Computed values

When MoSSe [Cm] is calculated with PBE+D3(BJ), the calculated width of the largest electronic gap close to E<sub>F</sub> is 0.698 eV and the calculated HOMO-LUMO gap is 0.698 eV. Experimentally, MoSSe (P3m1) has an optical gap of 1.78 eV (film, 1 layer, 0 K, photoluminescence of the neutral exciton). We ran PBE+D3(BJ) on chromium trioxide [Ama2] and found that its lattice parameter a is 5.749 Å, its cell length b is 8.478 Å and its c-axis length is 4.782 Å. As measured, it has a = 5.74 Å (oC16, on the paper's own axes). We ran HSE06@PBE on the (010) surface of Ge2BiSbTe5 [Cm] (12.1 Å film) and found that its calculated E<sub>g</sub>^dir is 1.032 eV. When a (001) film of MnO (about 11 Å thick, with Co for the outermost Mn) is calculated with DFT-PBE, the total magnetic moment per atom is 1.9 Bohr magnetons per atom.